crystal	symmetry	experiment	method	remark	static permittivity
CdBe5Se6	No. 156	-	DFT-PBEsol	-	8.5
cubic perovskite barium zirconate	-	static permittivity 36 (cubic perovskite, ceramic, 300 K, dielectric spectroscopy)	DFT-PBEsol	doubtful	58.3